DFT results

Q: What does RPBE give for CuNbO3 (C2/m) (compare: unasked)?
A: The RPBE equilibrium volume is 15.04 Å³/atom and the RPBE formation energy is -1.854 eV/atom.
When it is measured, the volume is 13.54 Å³/atom (diffraction).

Task: estimate the RPBE result for beta-zirconium monosilicide (Cmcm, #63) (compare: elements).
Answer: RPBE equilibrium volume 18.00 Å³/atom and RPBE formation energy -0.915 eV/atom
In the lab, ZrSi (Cmcm) shows a volume of 17.49 Å³/atom (diffraction). In the lab, ZrSi (orthorhombic) shows a formation enthalpy of -35.4 kcal/mol.

Task: estimate the RPBE result for diplatinum silicide (Pt<sub>2</sub>Si) (I4/mmm, #139) (compare: elements).
Answer: RPBE equilibrium volume 16.05 Å³/atom and RPBE formation energy -0.709 eV/atom
In experiments on it, the volume is 15.49 Å³/atom (diffraction) and the formation enthalpy is -190 kJ/mol, or -0.64 eV/atom (298.15 K, calorimetry).

Task: estimate the RPBE result for Ni<sub>3</sub>Zr<sub>2</sub>Si (P6<sub>3</sub>/mmc, #194) (compare: mixture).
Answer: RPBE equilibrium volume 14.60 Å³/atom and RPBE formation energy -0.623 eV/atom

Task: estimate the RPBE result for Mg<sub>3</sub>B<sub>4</sub>O<sub>9</sub> (C2/c, #15) (compare: mixture).
Answer: RPBE equilibrium volume 10.57 Å³/atom and RPBE formation energy -2.406 eV/atom

Task: estimate the RPBE result for ZrLuNS<sub>2</sub> (P2<sub>1</sub>/c, #14) (compare: mixture).
Answer: RPBE equilibrium volume 18.60 Å³/atom and RPBE formation energy -1.663 eV/atom

Q: What does RPBE give for Rh<sub>3</sub>La<sub>2</sub>Ge<sub>5</sub> (Ibam, #72) (compare: mixture)?
A: The RPBE equilibrium volume is 19.59 Å³/atom and the RPBE formation energy is -0.813 eV/atom.

Q: What does RPBE give for hexagonal B4 Ti1 Y1 (No. 191) (compare: mixture)?
A: The RPBE equilibrium volume is 10.36 Å³/atom and the RPBE formation energy is -0.773 eV/atom.

Q: What does RPBE give for Co<sub>2</sub>O<sub>2</sub>(SO<sub>4</sub>)·2H<sub>2</sub>O (I-4, #82) (compare: mixture)?
A: The RPBE equilibrium volume is 10.68 Å³/atom and the RPBE formation energy is -0.938 eV/atom.

Task: estimate the RPBE result for Al<sub>2</sub>NiLa (Cmcm, #63) (compare: elements).
Answer: RPBE equilibrium volume 20.51 Å³/atom and RPBE formation energy -0.578 eV/atom

Task: estimate the RPBE result for GaSmSb<sub>2</sub> (C222<sub>1</sub>, #20) (compare: mixture) (remark: 4f levels left out).
Answer: RPBE equilibrium volume 27.31 Å³/atom and RPBE formation energy -0.622 eV/atom
Experiment gives GaSmSb2 (C2221) a volume of 25.77 Å³/atom (295 K, diffraction).

Q: What does RPBE give for Ni<sub>5</sub>NbTe<sub>2</sub> (I4/mmm, #139) (compare: mixture)?
A: The RPBE equilibrium volume is 22.42 Å³/atom and the RPBE formation energy is -0.239 eV/atom.

Task: estimate the RPBE result for CuZrSi<sub>2</sub> (P4/nmm, #129) (compare: mixture).
Answer: RPBE equilibrium volume 15.93 Å³/atom and RPBE formation energy -0.507 eV/atom

Task: estimate the RPBE result for V<sub>4</sub>C<sub>2</sub>N (P4<sub>1</sub>22, #91) (compare: mixture).
Answer: RPBE equilibrium volume 10.16 Å³/atom and RPBE formation energy -0.632 eV/atom

Q: What does RPBE give for SnRhCo<sub>2</sub> (F-43m, #216) (compare: mixture)?
A: The RPBE equilibrium volume is 14.59 Å³/atom, the RPBE formation energy is 0.010 eV/atom and the largest atomic magnetic moment calculated with the RPBE functional is 1.75 μ_B.

Task: estimate the RPBE result for SnPdF<sub>8</sub> (Imm2, #44) (compare: mixture).
Answer: RPBE equilibrium volume 15.24 Å³/atom and RPBE formation energy -1.654 eV/atom